Computed values

ordered Ga₂Sb₁.₅As₃.₅ (R3, #146) | DFT-r2SCAN | volume 26.1 Å³/atom
HBr phase III (Cmc2₁, #36), (001) biaxial strain, ε = +2.4% | r²SCAN+D3(BJ) (remark: doubtful) | volume 22.6 Å³/atom; vs experiment: unstrained HBr (Cmc21): volume = 23.36 Å³/atom (diffraction)
NbCo₄Al₃ (I4/mmm, #139), (001) biaxial strain, ε = -2% | MACE-MPA-0 (machine-learned potential) | volume 12.3 Å³/atom
ordered Sn₀.₂Ge₀.₈Se (C2/m, #12), +0.5% [100] uniaxial strain | DFT-r2SCAN | volume 23.3 Å³/atom
Ti₂AlRuN₄ (P6̄m2, #187) | DFT-r2SCAN | volume 9.6 Å³/atom
In2Sn7 (P-31m) | SevenNet-0 (machine-learned potential) | volume 27.9 Å³/atom
ordered LuTe₀.₅S₀.₅ (R3m, #160) | HSEsol+SOC | volume 22.4 Å³/atom
YTaN₂ (P3m1, #156), ordering with P3m1 symmetry, 12% of pairs unlike | DFT-PBEsol | volume 12.1 Å³/atom
Co₂PtFe₈ (C2/m, #12) | MACE-MPA-0 (machine-learned potential) | volume 12.3 Å³/atom
Ru₃CoAl₄ (I4/mmm, #139), (110) biaxial strain, ε = +0.5% | DFT-PBEsol | volume 12.8 Å³/atom
YSbCu2Te4 (P2/m) | DFT-PBEsol | volume 27.3 Å³/atom
Zr₃O (P6₃22, #182), pressurized to 5 GPa | DFT-r2SCAN | volume 17.4 Å³/atom; vs experiment: Zr3O (R-3c) at ambient pressure: volume = 17.83 Å³/atom (diffraction)
CdZn₃S₃Se (R3m, #160) | DFT-r2SCAN | volume 17.9 Å³/atom
B8 BaO, (112̄0) biaxial strain, ε = -0.8% | WC | volume 20.1 Å³/atom
SrMgZnF₆ (P312, #149), (0001) biaxial strain, ε = +1% | PET-MAD-S 1.6+D3(BJ) (machine-learned potential) | volume 13.9 Å³/atom
Sc₃Cd₂In (P4/mmm, #123) | DFT-r2SCAN | volume 22.1 Å³/atom
Li₂MgBr₄ (Cmmm, #65) | DFT (LDA) | volume 21.9 Å³/atom
Ag₅HF₄ (R3̄m, #166) | PET-MAD-S 1.6 (machine-learned potential) | volume 13.4 Å³/atom
Hg3Mg5S7Se (P3m1), +1% biaxial strain in the (0001) plane | DFT-r2SCAN | volume 24.6 Å³/atom
WInO4 (Cmmm), +1% uniaxial strain along [010] | MACE-MPA-0 (machine-learned potential) (remark: doubtful: it relaxed to a cell whose proportions differ from the given one's by over 8%) | volume 12.8 Å³/atom
Ti₃S₃Se₂Te (P3m1, #156) | GFN1-xTB (tight binding) (remark: doubtful: it relaxed to a cell whose proportions differ from the given one's by over 8%) | volume 17.9 Å³/atom
CsCl-type RhAl, (110) biaxial strain, ε = -2% | DFT-PBEsol | volume 12.9 Å³/atom
Hf₂Si (I4/mcm, #140) | BEEF-vdW | volume 18.7 Å³/atom
Ti3Pd3Si2Ge (P-6) | DFT-PBEsol | volume 14.7 Å³/atom
SrMg6Zn4 (P-6m2) | vdW-DF-C09 | volume 20.8 Å³/atom
TiGe (P2₁3, #198) | DFT-r2SCAN | volume 16.3 Å³/atom
Rh₇Cd (Fm3̄m, #225) | WC | volume 14.2 Å³/atom
Y₂CuAgSe₄ (C2/m, #12), ordering with C2/m symmetry, 0% of pairs unlike | DFT-HSE06 | volume 24.9 Å³/atom
Be₅Fe (F4̄3m, #216), opposite spins on successive (001) layers | DFT-r2SCAN | volume 8.5 Å³/atom
anticotunnite Li₂O, pressurized to 12 GPa | DFT-PBEsol | volume 6.8 Å³/atom; vs experiment: Li2O (Fm-3m) at ambient pressure: volume = 8.18 Å³/atom (diffraction)
ordered Ba₀.₂₅Sr₀.₇₅O₂ (Fmmm, #69), -3% [001] uniaxial strain | DFT-PBEsol | volume 15.3 Å³/atom
Pb3SnSe3Te (Amm2), -3% biaxial strain in the (001) plane | DFT-PBEsol | volume 28.0 Å³/atom